First-principles data

MgCu₂ [Fd3̄m]
functional: DFT-r2SCAN
lattice parameter a: 6.957 Å
experimental value: a = 7.037 Å (293 K, X-ray diffraction)

hcp thulium
functional: OFR2
remark: 4f moments left out
spin contribution to the Tm magnetic moment: 0.00 μ_B
experimental value: ordered moment = 7 μB (hexagonal, for Tm, neutron diffraction)

olivine lithium magnesium orthophosphate
functional: B3LYP
lattice parameter a: 10.208 Å
b lattice parameter: 5.937 Å
c-axis lattice parameter: 4.711 Å
experimental value: a = 10.147, b = 5.909, c = 4.692 Å (diffraction, on the paper's own axes)

spinel cadmium dichromium tetraoxide
functional: r²SCAN+D3
computed direct band gap: 2.48 eV

cubic perovskite thallium manganese trichloride
functional: rev-vdW-DF2
computed direct band gap: 2.35 eV

Rb₅Li₆B₁₁O₂₂ [C2], r2SCAN-optimized structure
functional: HLE17
computed direct band gap: 6.32 eV

Cs₂In₂(Te₄O₁₀)(TeO₃)₂ [P1̄]
functional: vdW-DF3-opt2
computed bandgap: 2.96 eV

Ca4Al6WO16 [I-43m]
functional: DFT-HSE06
E_form: -3.03 eV/atom

Cd₄P₂I₃ [Pbca], using the r2SCAN-rVV10 relaxed structure
functional: LC-ωPBE
computed bandgap: 7.08 eV

hydrated lime [P3̄m1]
functional: DFT-PBE
average volume per atom: 11.4 Å^3/atom
experimental value: volume = 11.04 Å³/atom (diffraction)

YNiAl₂ [Cmcm]
functional: MS2
E_form: -0.63 eV/atom

xenotime yttrium(III) phosphate
functional: PBE+D3
remark: without LO-TO splitting
maximum zone-center phonon frequency (no LO-TO splitting): 1026 cm^-1
experimental value: highest zone-centre phonon = 1058 cm⁻¹ (Raman)

Na₂Zn₃(SeO₃)₄ [C2/c]
functional: r²SCAN+D3
average volume per atom: 13.8 Å^3/atom
experimental value: volume = 14.16 Å³/atom (293 K, diffraction)

TlSe-type thallium indium selenide
functional: DFT-r2SCAN
cohesive energy E_coh: 3.06 eV/atom

lanthanum tritelluride [Cmcm]
functional: rVV10
compressional wave velocity v_p: 3.21 km s⁻¹
S-wave velocity V_S: 1.74 km s⁻¹
Debye characteristic temperature: 171 K
experimental value: Debye temperature = 180.4 K (single crystal, calorimetric, relaxation calorimetry)

Lu₅Ge₃ [P6₃/mcm]
functional: DFT-r2SCAN
E_form: -0.88 eV/atom
experimental value: formation enthalpy = -745 kJ/mol (give or take 0.023, at 298 K)

SmBiW2O9 [Pnma]
functional: AM05
remark: 4f levels left out
computed bandgap: 2.91 eV

Pb₂NbO₂(SeO₃)₂Cl [P2₁], r2SCAN-optimized structure
functional: QSGW
computed direct band gap: 5.21 eV

rock salt barium monosulfide
functional: revPBE+D3
second-order elastic constant C33: 101 GPa
second-order elastic constant C44: 16.7 GPa
second-order elastic constant C66: 16.7 GPa

ε-iron monosilicide
functional: B3LYP
spin contribution to the Fe magnetic moment: 1.84 μ_B

sulvanite copper niobium sulfide [P4̄3m]
functional: HSE06+D3
computed direct band gap: 3.14 eV

spinel ZnGa2O4 [Fd-3m]
functional: vdW-DF3-opt2
polycrystalline shear modulus G: 80.1 GPa
Young's modulus (isotropic average): 209 GPa
isotropic Poisson's ratio: 0.305
second-order elastic constant C11: 245 GPa
second-order elastic constant C12: 145 GPa
second-order elastic constant C13: 145 GPa
experimental value: Young's modulus = 227 GPa (polycrystal)

hcp cobalt metal
functional: r²SCANh
spin contribution to the Co magnetic moment: 2.02 μ_B
experimental value: ordered moment = 1.71 μB (powder, for Co)

tricobalt tetraoxide [Fd3̄m]
functional: BLYP
average volume per atom: 9.9 Å^3/atom
experimental value: volume = 9.43 Å³/atom (296 K, diffraction)